1. C24H20Si (P-421c), -1% biaxial strain in the (110) plane: HSE06+D3 cell volume per atom 9.7 Å³/atom [measured: unstrained C24H20Si (P-421c): volume = 10.29 Å³/atom (293 K, diffraction)]
2. fcc metallic lithium: MEAM (force field) cell volume per atom 21.3 Å³/atom [measured: volume = 21.35 Å³/atom (diffraction)]
3. ScAg3 (P4/nmm): r²SCAN cell volume per atom 18.9 Å³/atom
4. MgCdSi2As4 (I-4): PBEsol+D3 cell volume per atom 23.1 Å³/atom
5. 1T-palladium diselenide (P-3m1): OFR2 cell volume per atom 19.7 Å³/atom [measured: PdSe2 (Pbca): volume = 21.20 Å³/atom (diffraction)]
6. Ni6CuAgGa4 (I4/mmm), +3% biaxial strain in the (100) plane: r²SCAN cell volume per atom 12.5 Å³/atom
7. Pb4CdS4Te (I4/m): r²SCAN cell volume per atom 27.2 Å³/atom
8. ZrHf2TaSi4 (Pmmm): PET-OMAD-S (machine-learned potential) cell volume per atom 16.8 Å³/atom
9. As2SO2 (P1): rev-vdW-DF2 (remark: doubtful: it relaxed to a cell whose proportions differ from the given one's by over 8%) cell volume per atom 19.1 Å³/atom
10. C22H32O4 (P-1): rVV10 cell volume per atom 7.9 Å³/atom
11. MnPdP (P-62m), spins parallel: DFT-LDA cell volume per atom 12.7 Å³/atom
12. Cd2Hg2STe3 (P3m1), (0001) biaxial strain, ε = -0.5%: r2SCAN+D4+SOC cell volume per atom 32.1 Å³/atom
13. Ge2Pb7C3 (Cm): PET-MAD-S 1.6 (machine-learned potential) cell volume per atom 24.9 Å³/atom
14. BaSrMg5Cu5 (Pmmm): GGA-PBEsol cell volume per atom 20.9 Å³/atom
15. YGeTaO6 (P-31c): HSE cell volume per atom 12.1 Å³/atom
16. Bi2S2Se (Immm): WC cell volume per atom 29.5 Å³/atom